Compound & Symmetry & Case & Functional & Theoretical band-gap energy [eV] & expt. \\
\hline
TaWCu2 & Pm & - & HSE06 hybrid DFT & 0.00 & - \\
Li$_{2}$CdSiTe$_{4}$ & I-42m & - & r2SCANh & 2.19 & - \\
Mg$_{2}$La$_{3}$Ag & P4/mmm & - & WC & 0.00 & - \\
Na$_{2}$Pd$_{3}$O$_{4}$ & Immm & uniaxial strain ε = +2% along [001] & HSE06 hybrid DFT & 1.88 & - \\
Ag$_{2}$GeSTe$_{2}$ & P3m1 & - & M06-SX & 0.00 & - \\
La$_{2}$Co$_{3}$AgSi$_{4}$ & C222 & - & GGA-PBEsol & 0.00 & - \\
CaPt$_{6}$B$_{2}$ & P6/mmm & - & HSE12s & 0.00 & - \\
POFCl$_{2}$ & P2$_{1}$/c & under 2 GPa pressure & HSE06+D3(BJ) & 7.09 & - \\
Sr$_{4}$GeSn & R-3m & - & mTASK & 1.21 & - \\
Li$_{5}$Br$_{4}$F & R-3m & - & HSE06 hybrid DFT & 5.67 & - \\
ScNaTe$_{2}$ & P-42$_{1}$m & - & AM05 & 0.69 & ScNaTe2 (R-3m): band gap 1.2 eV (powder, optical absorption) \\
Sc$_{2}$In$_{3}$Ga$_{3}$N$_{8}$ & P3m1 & - & HSE06 hybrid DFT & 1.58 & - \\
LaLi$_{5}$F$_{8}$ & I-4m2 & - & HSE06 hybrid DFT & 9.56 & - \\
fluorite-type strontium dichloride & Fm-3m & - & TPSS & 5.74 & band gap 7.5 eV \\
Lu$_{2}$IrNi$_{3}$ & R-3m & at the lattice parameters of Sc$_{2}$IrNi$_{3}$ & LAK & 0.00 & - \\
Sc$_{2}$Se & I4/mmm & - & HISS & 0.00 & - \\